Simulation summary

formula & symmetry & case & functional & remark & result & experiment \\
\hline
F3In & Pm-3m, #221 & lattice parameters set to ScF3 values & PBE & - & VRH shear modulus G 36.51 GPa; Young's modulus (Voigt–Reuss–Hill average) 100.1 GPa; C11 305.7 GPa; C12 39.72 GPa; C44 9.04 GPa & - \\
SrPbTi2O6 & P4/mmm & +2.25% biaxial strain in the (001) plane & PBEsol & doubtful & harmonic mean of the directional hole effective masses 1.715 m_e & - \\
A15 Cr3Si & - & - & PBEsol & - & minimum optical phonon frequency ω_min at the Γ point (imaginary modes negative) 218.1 cm-1 & - \\
CoTa2 & I4/mcm, #140 & - & EAM (force field) & - & volume 15.7 Å³ per atom & volume 15.49 Å³/atom (diffraction) \\
GaTi2 & P63/mmc, #194 & +2% [11-20] uniaxial strain, lateral dimensions fixed & PBE & - & N(E) within ~0.2 eV of EF 1.241 states/eV per atom; strain energy 4.063 meV/atom; σ_uniaxial (tensile > 0) 4.042 GPa & - \\
Rh3Te8 & R-3 & -0.75% uniaxial strain along [1-100] & PW91 & - & volume 25.3 Å³ per atom & - \\
ordered Hf0.5Ti0.5S3 & - & 2D sheet, +2% in-plane biaxial strain & PBE & doubtful & electron affinity (EA) 5.17 eV & - \\
Mg3Cd2O5 & Immm & +2% biaxial strain in the (001) plane & PBEsol & - & volume 11.1 Å³ per atom & - \\